DFT results

| crystal | symmetry | system | method | result | observed |
|---|---|---|---|---|---|
| MgTiN2 | R-3m | - | DD-r2SCANH | excess of the least direct gap over the band gap by DD-r2SCANH 1.15 eV | - |
| V2ReTc (1 1 1) | Fm-3m | - | r2SCAN+rVV10 | surface energy 3.92 J/m² | - |
| CsIr2Si2 (1 0 1) | Fddd | - | r²SCAN | surface energy 0.59 J/m² | - |
| CsRh2Pb2 | I4/mmm | - | GGA-PBE | volume 30.0 Å³ per atom | - |
| Cs2(IO3)I | R3m | - | r2SCAN+rVV10 | formation energy -1.18 eV per atom | - |
| CsBaSb | Pnma | interstitial H (H_i) | the study of a defect in DD-RSH-CAM (on r2SCAN+rVV10's structures) | defect's donor level by DD-RSH-CAM, below the conduction-band bottom 1.05 eV; defect's acceptor level by DD-RSH-CAM, above the valence-band top 1.19 eV; defect's deepest level by DD-RSH-CAM, from the nearer band edge 1.05 eV | - |
| SiC: 4H-SiC with 2 Al and 3 C added, and 2 Si removed, in charge state −1, structure 78f1b0 | - | - | Our DFT code (PBEsol) | energy from the start -0.61 eV | - |
| CsPt2Sn2 | I4/mmm | - | GGA-PBE | density 8.28 g/cm³; cohesive energy 4.02 eV/atom; states at Fermi level 0.55 per eV per atom | - |
| Ni3Be (1 0 0) | Pm-3m | - | GGA-PBE | surface energy 2.05 J/m² | - |
| CuMg2O2F | R-3m | - | r²SCAN | density 3.89 g/cm³; energy above competing phases 142 meV/atom; cohesive energy 4.74 eV/atom | - |
| CuKrAt | P4/nmm | - | r2SCAN+D4 | computed band gap 1.79 eV | - |
| Ca3AsO (1 1 0) | Pm-3m | - | r²SCAN | surface energy 0.33 J/m² | - |
| MgTiIr2Sb2 | P-4m2 | - | r²SCAN | volume 19.8 Å³ per atom | - |
| (Ga, As)-codoped Ge (N_Ga = 10^20.5 cm⁻³, N_As = 10^20.1 cm⁻³, T_growth = 900 °C) | - | - | VASP (PBEsol) | acceptor level 0.00790 eV; log10 of the solubility per cm³ 21.01 | - |
| Rb2H2TeO5 | P-1 | - | r²SCAN | volume 15.3 Å³ per atom | - |
| Li2SnS3 | C2/c | - | HSE06+D3 | volume 16.9 Å³ per atom | volume = 18.06 Å³/atom (296 K, diffraction) |
| CePdBi2 | P4/nmm | - | r²SCAN | volume 26.7 Å³ per atom | - |
| Ca3Pb2Bi2O12 | P1 | - | r2SCAN+rVV10 | formation energy -1.76 eV per atom | - |
| NaLiF2 | R-3m | (10-14) surface | r²SCAN | surface energy 0.34 J/m² | - |
| HfO2 with a vacant four-coordinated site next to titanium and strontium under Δμ(O) = −3 eV conditions | - | - | VASP (PBEsol, Makov-Payne) | depth of the first electron 1.08 eV; relaxation energy of the first electron 0.894 eV; correlation energy U 0.573 eV | - |
| LaCd3P3 | P6_3/mmc | start: r²SCAN | G0W0@r2SCAN | least direct gap by G0W0 from r2SCAN 1.53 eV; excess of the least direct gap over the band gap by G0W0 from r2SCAN 0.46 eV | - |
| Si: the Si(001) surface with 2 Br and 1 H added, and 2 Si removed, structure 944186 | - | - | Our DFT code (PBEsol) | energy from the start -2.77 eV | - |
| MgSnI4 | P3m1 | - | r2SCAN+rVV10 | computed least direct gap 2.34 eV | - |
| CaSeO4 | Cmce | - | r²SCAN | net magnetic moment 0.00 μB per atom | - |